Al2TeSe, sheet
functional: rev-vdW-DF2
calculated band gap: 1.62 eV

Ag1 Al3 Li2 O6 in C2/m, biaxially strained by -2.4% in the (001) plane
functional: PBE0@PBE
calculated band gap: 4.84 eV

Hf3 O9 Pb2 Sn1 in P-3m1
functional: HSEsol
calculated band gap: 3.12 eV

Hf1 O4 Zr1 in Pmmn, sheared by +2.25% between the [100] and [001] axes
functional: HSE06@PBE
calculated band gap: 6.27 eV

As1 Nb4 P3 in Pmm2
functional: DFT-LDA
calculated band gap: 0.00 eV

As1 Sb1 in P4/mmm
functional: r2SCAN+rVV10
calculated band gap: 0.00 eV
experimental value: As1 Sb1 (R3m): band gap 0 eV (metallic, no gap)

Br2Cl3F3 in Cm, -1.2% uniaxial strain along [010]
functional: DFT-LDA
remark: doubtful: it relaxed to a cell whose proportions differ from the given one's by over 8%
calculated band gap: 1.27 eV

hexagonal WSi2 in P6222
functional: PW91
remark: doubtful: the gap is so narrow that the bands may be crossed or inverted
calculated band gap: 0.02 eV
experimental value: WSi2 (hexagonal, P6222): band gap 0.4 eV (film, thermal gap from intrinsic region above 800 K, metastable phase, sheet resistivity vs temperature)

Ba1 H1 Si1 Tl1 in P3m1
functional: GGA-PBE
remark: doubtful: the gap is so narrow that the bands may be crossed or inverted
calculated band gap: 0.09 eV

Cr6 Ge6 Y1 in P6/mmm
functional: GGA-PBEsol
calculated band gap: 0.00 eV
experimental value: band gap 0 eV (a metal, no gap)

Ge4 Ni1 Ru1 in R-3m
functional: r2SCAN meta-GGA
calculated band gap: 0.00 eV

Cs2 Se3 in Cmc21
functional: HSE06@PBE
calculated band gap: 1.60 eV